With LAK, we obtain for GeSiO4 (space group #113) (+1% [001] uniaxial strain) a computed E_g^dir of 4.029 eV. Calculations on Ta2MnFe (space group #123) with MACE-MPA-0 (machine-learned potential) yield a bulk modulus K of 242 GPa. With GGA-PBEsol, we obtain for Al2GaN2As (space group #156) a computed electronic band gap of 0.00 eV. With GGA-PBE, we obtain for HfZr3O8 (space group #38) (remark: doubtful) a reciprocal of the direction-averaged inverse hole effective mass of 1.598 m_0. With LDA, we obtain for 2H-WSe2 (space group #194) (under biaxial strain of -1% in the (0001) plane) (remark: without LO-TO splitting) a maximum zone-center phonon frequency (no LO-TO splitting) of 313 cm^-1. Measurements on unstrained WSe2 (P63/mmc) find a highest zone-centre phonon of 310 cm⁻¹ (resonant Raman scattering). With PBE0@PBE, we obtain for MgCdSSe (space group #156) ([11-20] axis strained by +3.6%, remaining dimensions unchanged) a computed electronic band gap of 3.18 eV. Calculations on Ba2NF (space group #164) (under biaxial strain of +4.5% in the (0001) plane) with GGA-PBE yield a lowest optical-branch frequency at the BZ center (negative for an imaginary mode) of 19.19 cm^-1, a one-third of the trace of the high-frequency dielectric tensor of 5.778 and an isotropically averaged refractive index n(λ → ∞) of 2.404. With LDA, we obtain for CuCrS2 (space group #160) a maximum atom-resolved spin moment of 2.758 Bohr magnetons. Measurements on CuCrS2 (R3m) find an ordered moment of 2.37 μB (for Cr, by neutron diffraction). Calculations on MnP-type NiSi (space group Pnma) (-1.2% biaxial strain in the (001) plane) with SevenNet-l3i5 (machine-learned potential) yield a cell volume per atom of 12.1 A^3/atom. Experimentally, unstrained NiSi (Pnma) has a volume of 12.09 Å³/atom (diffraction). Calculations on SnSi4CGe4 (space group #160) with PET-OMat-S (machine-learned potential) (remark: without LO-TO splitting) yield a maximum zone-center phonon frequency (no LO-TO splitting) of 717 cm^-1. Calculations on α-ZnP2 with GLLB-SC yield a computed E_g^dir of 2.498 eV. When it is measured, the smallest direct gap is 2.46 eV (optical spectra). With GGA-PBE, we obtain for In3Ga4AlAs8 (space group #6) (under biaxial strain of +2% in the (001) plane) a cell volume per atom of 26.6 A^3/atom. With PET-OMat-S (machine-learned potential), we obtain for YAP (YAlO3) (+2% [001] uniaxial strain) a cell volume per atom of 10.5 A^3/atom. As measured, unstrained YAlO3 (P63/mmc) has a volume of 12.34 Å³/atom (diffraction). With GGA-PBE, we obtain for MgGeN2 (space group R3m) a cell volume per atom of 12.3 A^3/atom. With r²SCAN, we obtain for FeSbO4 (space group #65) a longest Sb–neighbour distance in the first coordination sphere of 2.011 Å. With GGA-PBEsol, we obtain for Rb2CrF6 (space group #225) ((001) biaxial strain, ε_∥ = +3%, ε_⊥ = 0) (remark: doubtful: the average over energy may be far from the value at the Fermi level itself, and can even change the other way) a DOS within ~0.2 eV of E_F of 0.835 states/eV per atom. Calculations on Ge3Si (space group #156) (+1.2% [1-100] uniaxial strain) with Tersoff (force field) yield a cell volume per atom of 22.1 A^3/atom. With GFN1-xTB (tight binding), we obtain for Co3Ni5Si8 (space group #6) (+1% [001] uniaxial strain) a cell volume per atom of 13.2 A^3/atom. With GGA-PBEsol, we obtain for Ga5P2As3 (space group #160) (cell parameters taken from In5P2As3) a mean nearest-neighbour (NN) spacing of 2.571 Å and a ⟨d_NN⟩ (Ga site, 4-fold coordination) of 2.599 Å. Calculations on InAlO3 (space group R3c) (-1% uniaxial strain along [1-100]) with GGA-PBEsol yield a lattice parameter a of 5.119 Å, a lattice parameter c of 13.41 Å, a crystal density of 6.172 g/cm^3, a mean nearest-neighbour (NN) spacing of 1.933 Å, a shortest Al–neighbor distance in the first coordination shell of 1.889 Å and a longest Al–neighbour distance in the first coordination sphere of 1.996 Å. With r²SCAN, we obtain for TlSbS3 (space group #62) a crystal density of 5.630 g/cm^3, a mean nearest-neighbour (NN) spacing of 2.607 Å, a lattice parameter a of 8.849 Å, a cell length b of 3.732 Å, a lattice parameter c of 15.09 Å and a ⟨d_NN⟩ (Sb site, 6-fold coordination) of 2.551 Å. Calculations on Pr2S2Te (space group I4/mmm) (at 2 GPa) with GGA-PBEsol yield a lattice parameter a of 4.355 Å, a lattice parameter c of 13.44 Å, a crystal density of 6.169 g/cm^3, a mean nearest-neighbour (NN) spacing of 2.853 Å and a ⟨d_NN⟩ (Pr site, 4-fold coordination) of 2.674 Å. Calculations on ZnGa6SiN8 (space group #111) ([110], [001] shear strain component = +1.2%) with GGA-PBEsol yield a m_e* of 0.19 m_0. With PET-OMat-S (machine-learned potential), we obtain for GaAlAsSb (space group #160) (-2% [0001] uniaxial strain) a cell volume per atom of 26.4 A^3/atom.